crystal  symmetry  method  result  experiment
ordered LiMg0.5Cd0.5  F-43m, No. 216  r2SCAN  computed bandgap 0.00 eV  -
LuRu2B6  Immm, No. 71  PBE  E_form -0.37 eV per atom  -
Hf4Ta2O13  P-1, No. 2  PBE  magnetic moment 0.00 μB per atom  -
CsAlBr4  I41/a  r2SCAN+rVV10  cell volume per atom 37.8 Å3/atom  CsAlBr4 (Pnma): volume 38.05 Å³/atom (293 K, diffraction)
NaH2AsO4  Cc, No. 9  r2SCAN+rVV10  calculated density 3.26 g/cc; formation energy with respect to competing phases 1 meV/atom; atomisation energy per atom 3.99 eV per atom  -
UTaO5  Pma2, No. 28  r2SCAN+rVV10  V_avg (vs. Li, lower cutoff 0.05 V) 0.66 V; specific capacity for lithium down to 0.05 V 537 mAh/g; volume change on Li uptake down to 0.05 V 59 %  -
CaYRu2O6  Imm2, No. 44  r2SCAN  cell volume per atom 11.6 Å3/atom  -
BeV2F6  P2_1, No. 4  r2SCAN+U  cell volume per atom 11.7 Å3/atom  -
CeRhCu  Pnma  r2SCAN  E_form -0.51 eV per atom  -
CeCu3Al6  P-6m2, No. 187  PBE  largest atom-resolved magnetic moment 0.54 μB; μ_0M_s 0.05 T; absolute value of the spin polarization at EF 41 %; min(E_non-FM) − EFM 2 meV per magnetic atom  -
MgInAlTe4  I-4  r2SCAN+rVV10  cell volume per atom 34.0 Å3/atom  -
NbSeBr  R3m  HSE06  computed bandgap 1.14 eV  -